First-principles data

HISS predicts that the (10-10) surface of Ag7Cu2 (P-3m1) (9.8 Å film) has a computed VBM–CBM gap of 0.00 eV.
HSE06 predicts that Ir10Ta3Hf3 (P2/m, monoclinic) has a computed VBM–CBM gap of 0.00 eV.
HSE06 gives ZnHg3CdSe5(010) (Imm2, orthorhombic) (8.5 Å slab) a computed VBM–CBM gap of 1.58 eV.
HSE06 predicts that Ru2Co4NiPtAl8 (I4/mmm) has a computed VBM–CBM gap of 0.00 eV.
PBEsol predicts that NbTa3P4(100) (Imm2, orthorhombic) (6.6 Å slab) has a computed VBM–CBM gap of 0.00 eV.
HISS predicts that SnOsNbLi (F-43m, cubic) has a computed VBM–CBM gap of 1.21 eV.
r2SCAN+rVV10 gives Ni2Hf3Si4 (C2/m, monoclinic) a computed VBM–CBM gap of 0.00 eV.
HSE06 predicts that Sr2PbO4-type cadmium stannate(110) (9.7 Å slab) has a computed VBM–CBM gap of 1.41 eV.
HISS predicts that Co2SrSb2(101) (I4/mmm, tetragonal) (4.0 Å slab) has a computed VBM–CBM gap of 0.00 eV.
HSE06 gives HgCd4O5(001) (I4/m, tetragonal) (7.1 Å slab) (remark: doubtful) a computed VBM–CBM gap of 0.57 eV.
HSE06 predicts that Mo2WSi6(001) (Fmmm, orthorhombic) (6.8 Å slab) has a computed VBM–CBM gap of 0.00 eV.
HSE06 predicts that Sn4CuPd2(10-11) (R-3m, rhombohedral) (11.0 Å slab) has a computed VBM–CBM gap of 0.00 eV.
HSE12 gives In5NiCo4(110) (P4/mmm, tetragonal) (4.4 Å slab) a computed VBM–CBM gap of 0.00 eV.
sX-LDA gives SnKH(010) (P21/m, monoclinic) (9.2 Å slab) a computed VBM–CBM gap of 0.36 eV.
SCAN+rVV10 gives Mo2W2STe7 (Cm, monoclinic) a computed VBM–CBM gap of 0.72 eV.
GAM gives Al2AuPtLa (P4/nmm, tetragonal) a computed VBM–CBM gap of 0.00 eV.
LDA gives the (111) surface of Sc2Ni6B (Fm-3m) (17.3 Å film) a computed VBM–CBM gap of 0.00 eV.
HSE06 gives VMoN2 (P-6m2) a computed VBM–CBM gap of 0.00 eV.
PBEsol gives CoTi6Se2(10-10) (P-62m, hexagonal) (11.9 Å slab) a computed VBM–CBM gap of 0.00 eV.
HSE06 gives the (010) surface of Hf2CuGe2 (C2/m) (7.6 Å film) a computed VBM–CBM gap of 0.00 eV.
PBEsol gives the (100) surface of Zr3Ta2C5 (C2/m) (9.3 Å film) a computed VBM–CBM gap of 0.00 eV.
rev-vdW-DF2 predicts that SrHN (I4mm, tetragonal) has a computed VBM–CBM gap of 1.76 eV.
Measurements on Al2GaN3 (alloy, P63mc) find a band gap of 4.87 eV (film, optical transmittance and reflectance). HSE06 gives Al2GaN3(100) (I-4m2, tetragonal) (9.4 Å slab) a computed VBM–CBM gap of 3.55 eV.
PBEsol+SOC gives rock-salt americium phosphide(001) (8.4 Å slab) a computed VBM–CBM gap of 0.00 eV.
PBEsol gives In4Rh5Zr(110) (P4/mmm, tetragonal) (9.2 Å slab) a computed VBM–CBM gap of 0.00 eV.
r2SCAN gives In2Ga2P3Sb (Cm) a computed VBM–CBM gap of 0.00 eV.
In experiments on Pt0.5Ni0.5 (alloy, disordered fcc, Fm-3m), the band gap is 0 eV (a metal, no gap). r2SCAN predicts that L10 PtNi (P4/mmm, tetragonal) has a computed VBM–CBM gap of 0.00 eV.
PBEsol predicts that a (11-20) film of Hf4Sb2AsP (about 8 Å thick) has a computed VBM–CBM gap of 0.00 eV.
r2SCAN gives a (101) film of V8Pt (about 11 Å thick ({310} on the underlying cubic axes), with Cr for the outermost V) (remark: doubtful) a computed VBM–CBM gap of 0.00 eV.
HSE06 gives BiNa2Rb(100) (Pmmn, orthorhombic) (10.9 Å slab) a computed VBM–CBM gap of 0.52 eV.
HSEsol predicts that Zn4Ca5Ge(110) (P4/mmm, tetragonal) (10.1 Å slab) has a computed VBM–CBM gap of 0.00 eV.
As measured, CrSr2O4 (I4/mmm) has a band gap of 0.3 eV (film, in-plane optical conductivity). r2SCAN+rVV10 gives α-CrSr2O4(001) (I4/mmm, tetragonal) (18.8 Å slab) a computed VBM–CBM gap of 0.00 eV.